DFT results

[PET-OMat-S (machine-learned potential)] Zr2AlN (P63/mmc): volume per atom = 16.6 Å^3/atom
[DFT-PBE] fcc Ti: volume per atom = 17.3 Å^3/atom [measured: Ti (P63/mmc): volume 17.66 Å³/atom (diffraction)]